DFT results

crystal  space group  case  functional  calculated band gap [eV]  experimental value
stannite Cu$_2$HgSnS$_4$  -  +2% uniaxial strain along [110]  HSE  0.67  unstrained Cu2HgSnS4 (I-42m): optical gap = 0.9 eV (at an unstated temperature)
tetragonal Ca$_2$ZnSn  P4/mmm  -  rVV10  0.00  -
monoclinic Pb$_3$SnSSe$_3$  Cm  -  RS-DDH+SOC  0.40  -
orthorhombic NbWTiC$_3$  Amm2  -  HISS  0.00  -
monoclinic Ca$_2$MnN$_2$  C2/m  -  B1WC  1.15  -
orthorhombic SrIr$_2$B$_2$  Fddd  -  HSE  0.00  -
trigonal Bi$_4$Sb$_2$S$_3$  P$\bar{3}$m1  -  TASK  0.92  -
rhombohedral Pb$_4$SnSTe$_4$  R$\bar{3}$m  -  B3PW91  1.04  -